Within DFT-r2SCAN, Ti5Ni16 (space group P-6m2) (no spin) is found to have a V/N of 11 Å³ per atom. Ba2PbGe2O7(0 1 0) (space group P-1, No. 2) was studied in r²SCAN+rVV10 (remark: perhaps lowered by a distortion), where its surface energy γ equals 0.5 J/m2. Within DFT-r2SCAN, In31Bi29O(0 0 1) (space group Cm, No. 8) (remark: on the InBi14 side of (001), next to In and O) is found to have an E_a(H2(g) dissociative adsorption, r2SCAN) of 0.84 eV, a r2SCAN saddle-point energy for H2 dissociation of 0.84 eV and a r²SCAN co-adsorption energy of adjacent H2 fragments of -0.29 eV. Within DFT-r2SCAN, Ni2Pd (space group P2/m) is found to have a ΔE_f of 0.0 eV/atom. Na4Ga3Ge3O12(OH) (space group Cc, No. 9) was studied in DFT-HSE06, where its theoretical E_g (direct) equals 4.89 eV and its theoretical band-gap energy (incl. SOC) equals 4.88 eV. Within DFT-HSE06, TiP2O6F2 (space group P-3m1, No. 164) is found to have a theoretical energy band gap of 4.1 eV. Within DFT-r2SCAN, MgMo6Se8 (space group P-1) is found to have a ΔE_f of -0.7 eV/atom. YCu6Au6 (space group Immm, No. 71) was studied in DFT-r2SCAN, where its ΔE_f equals -0.3 eV/atom. Within DFT-r2SCAN, TiTaWC3 (space group Cmcm, No. 63) is found to have a crystallographic density D_x of 11.89 g/cm3, an energy relative to competing phases of 42 meV/atom, an E_coh of 7.86 eV/atom and a D(E_F) of 0.11 per eV per atom. La7YAl8O24 (space group Pm-3m) was studied in HSE06 (on a learned potential's structures, which DFT didn't relax again where its forces were small, with any size correction from that potential's own relaxations, and in HSE06's lattice) (remark: here with no correction for the supercell's size), where its V_O diffusion barrier E_mig for transport in all three directions at the HSE06 level equals 0.64 eV. MgCoGa4(0 1 1) (space group Pmma, No. 51) (no spin) was studied in r²SCAN+rVV10, where its vacuum work function equals 3.9 eV. CoB (space group I41/amd) was studied in DFT-r2SCAN, where its V/N equals 8 Å³ per atom. Experimentally, CoB (Pnma) has a volume of 7.86 Å³/atom (diffraction). Within r²SCAN+rVV10, against HSE06's band edges, a lithium dopant on a beryllium site in ZnBe4Se5 (space group P2_1, No. 4) is found to have a dopant acceptor ionisation energy from the valence-band edge of 0.34 eV and a deepest defect level measured from the nearest band edge of 0.34 eV. Within r²SCAN+rVV10, RbSn2As2 (space group C2/m) is found to have a crystallographic density D_x of 5.38 g/cm3, an E_coh of 3.14 eV/atom and a D(E_F) of 0.174 per eV per atom. Within DFT-r2SCAN, Sc5Ta2C6Br (space group R-3m) is found to have a net magnetization of 0.0 μB per atom. Within r²SCAN+rVV10, CuGa4As3Te2 (space group I-4m2, No. 119) is found to have a net magnetization of 0.0 μB per atom.